formula  case  functional  remark  ω_max(Γ) [1/cm]  observed
cubic TiBaO3  sheared by +2.25% between the [110] and [001] axes  PET-OMAD-S (machine-learned potential)  without LO-TO splitting  463  unstrained TiBaO3 (P4mm): highest zone-centre phonon 515 cm⁻¹ (single crystal, Raman)